Computed values

PET-OMat-S (machine-learned potential) predicts that the (100) surface of Ag2Zn3Ga2 in C2/m (13.0 Å film) has a surface energy γ of 0.72 J/m². DFT (PBEsol) predicts that a substitutional O impurity at the Cl site (2-fold site) in tetragonal KMnCl3 in I4/mcm, #140 (1-in-24 replacement) has a substitution energy of 0.34 eV. EV93 predicts that the (11-20) facet of trigonal HgZn3S4 in P3m1, #156 (9.6 Å thin film) has a conduction band minimum below the vacuum level of 3.51 eV. DFT (r2SCAN) predicts that the (010) facet of orthorhombic Y2Rh2In in Immm, #71 (8.7 Å thin film) has a density of states within about 0.2 eV of the Fermi energy of 0.670 states/eV per atom. r²SCAN+D3(BJ) gives a substitutional Al impurity at the Zn site (site 2 of 3) in trigonal Mg3Zn3S4Se2 in P3m1, #156 (1-in-12 replacement) a calculated maximum gap around the Fermi energy of 2.374 eV and a calculated energy of the lowest unoccupied state relative to the highest occupied state of 0.000 eV. PBEsol+DMFT gives a neutral interstitial H atom in trigonal MoRuIrO6 in P3m1, #156 (36-atom supercell) a maximum long-time d-shell magnetic moment in the paramagnetic phase of 1.835 Bohr magnetons and a maximum short-time (τ = 0) d-shell moment of 2.174 Bohr magnetons. MACE-MPA-0 (machine-learned potential) predicts that a neutral vacancy on the Ga sublattice (site 1 of 2) in orthorhombic InGa3N4 in Pmm2, #25 (32-atom supercell, referenced to the pure elements) has a defect formation enthalpy ΔHf of 6.11 eV. MACE-MPA-0 (machine-learned potential) predicts that trigonal NbMoN in P3m1, #156 (remark: without LO-TO splitting) has a maximum zone-center phonon frequency (no LO-TO splitting) of 495 cm⁻¹. hybrid DFT (HSE06) gives a substitutional Ta impurity at the Nb site in cubic NbSi in P213, #198 (1-in-16 replacement) a density of states within about 0.4 eV of the Fermi energy of 0.322 states/eV per atom. DFT (PBEsol) predicts that the (100) facet of tetragonal CaHfV2O8 in I-4m2, #119 (10.5 Å thin film) has a surface energy γ of 0.48 J/m². DFT (PBEsol) gives the (101) surface of NaAlH4 in I41/a (13.5 Å film) a VBM depth below vacuum of 5.41 eV. DFT (PBEsol) predicts that a substitutional Hf impurity at the Ta site (site 1 of 2) in trigonal Ta2WMoC4 in P3m1, #156 (1-in-8 replacement) has a density of states within about 0.4 eV of the Fermi energy of 0.498 states/eV per atom. DFT (PBEsol) gives monoclinic Na2MoCl2F4 in C2/m, #12 (remark: doubtful) a harmonic mean of the directional hole effective masses of 4.434 m0. TPSS predicts that a neutral Ba vacancy in BaCaZn2Ga2 in P-3m1 (24-atom cell) has a density of states within about 0.4 eV of the Fermi energy of 0.531 states/eV per atom. hybrid DFT (HSE06) gives a neutral In vacancy (site 2 of 4) in In2AlAsSb2 in Pm (24-atom cell) a calculated maximum gap around the Fermi energy of 0.221 eV and a calculated energy of the lowest unoccupied state relative to the highest occupied state of 0.000 eV. hybrid DFT (HSE06) gives a substitutional Rh impurity at the Ge site (site 2 of 2) in α-Ge3N4 (1-in-12 replacement) a calculated maximum gap around the Fermi energy of 1.811 eV, a calculated energy of the lowest unoccupied state relative to the highest occupied state of 1.811 eV, a total spin magnetic moment of the cell of 1 Bohr magnetons and a largest single-site spin moment (m_max) of 0.467 Bohr magnetons. DFT (PBEsol) predicts that tetragonal PtPdAgGa in P4mm, #99 has a density of states within about 0.4 eV of the Fermi energy of 0.261 states/eV per atom. HSEsol gives the (101) surface of Ruddlesden-Popper Sr3Fe2O6 in I4/mmm (3.7 Å film) (remark: not the ground state; doubtful: this k-mesh is coarse for a metal) a conduction band minimum below the vacuum level of 2.08 eV. SCAN gives rhombohedral K2O6IBr in R3m, #160 an enthalpy of formation of -0.96 eV/atom. DFT (LDA) predicts that a substitutional Sn impurity at the Bi site in a sheet of CuZnBi (1-in-8 replacement) (remark: doubtful: it includes the strain energy of another functional's geometry) has a substitution energy of 0.17 eV. r²SCAN+rVV10 predicts that a neutral B-on-Fe antisite in calcite-type FeBO3 in R-3c (40-atom cell) has a total spin magnetic moment of the cell of 5 Bohr magnetons and a largest single-site spin moment (m_max) of 3.912 Bohr magnetons. Measurements on undoped AgAlS2 (I-42d) find a band gap of 3.13 eV (single crystal, room-temperature gap). hybrid DFT (HSE06) predicts that a substitutional Co impurity at the Ag site in trigonal AgAlS2 in P3m1, #156 (11.1% Co substitution) has a calculated maximum gap around the Fermi energy of 1.929 eV, a calculated energy of the lowest unoccupied state relative to the highest occupied state of 1.929 eV, a total spin magnetic moment of the cell of 2 Bohr magnetons and a largest single-site spin moment (m_max) of 1.908 Bohr magnetons. PBEsol+SOC gives rhombohedral InAl2N3 in R3, #146 a calculated maximum gap around the Fermi energy of 1.918 eV and a calculated energy of the lowest unoccupied state relative to the highest occupied state of 1.918 eV. DFT (PBEsol) predicts that a substitutional Ga impurity at the Si site in tetragonal GeSiC in I-4m2, #119 (1-in-10 replacement) has a substitution energy of -0.61 eV. HSEsol predicts that Sc9Ni3PtAu5 in Cm (close pair) (remark: doubtful: the cells may differ in a second way, such as a distortion that only some of them made, so their differences needn't come from the stated change) has a density of states within about 0.4 eV of the Fermi energy of 0.513 states/eV per atom. DFT (PBEsol) predicts that the (110) surface of Ag2ZnGeS4 in Pmn21 (10.2 Å film) has a VBM depth below vacuum of 5.56 eV. DFT (LDA) predicts that tetragonal RuPdGa2 in P4/mmm, #123 has a density of states within about 0.2 eV of the Fermi energy of 0.262 states/eV per atom and a mean carrier speed at the Fermi energy of 7.189 10⁵ m/s. hybrid DFT (HSE06) predicts that the (010) facet of monoclinic ScZr5N6 in C2/m, #12 (9.6 Å thin film) has a density of states within about 0.2 eV of the Fermi energy of 0.291 states/eV per atom. DFT (PBEsol) predicts that monoclinic YSc5P6 in C2/m, #12 has an enthalpy of formation of -1.56 eV/atom. TPSS gives a substitutional Zr impurity at the Ti site (7-fold site) in tetragonal Ti5Te4 in I4/m, #87 (1-in-15 replacement) a density of states within about 0.4 eV of the Fermi energy of 0.891 states/eV per atom. r²SCAN+D3(BJ) predicts that a substitutional Br impurity at the Te site (next to 1 Mo and 2 Nb) in triclinic NbMo3Se6Te2 in P1, #1 (1-in-4 replacement) (remark: doubtful: the average over energy may be far from the value at the Fermi level itself, and can even change the other way) has a density of states within about 0.4 eV of the Fermi energy of 0.194 states/eV per atom. optB88-vdW gives a neutral Ru vacancy (next to 8 Si) in Ru8GeSi7 in P4/mmm (32-atom cell) a density of states within about 0.4 eV of the Fermi energy of 0.263 states/eV per atom.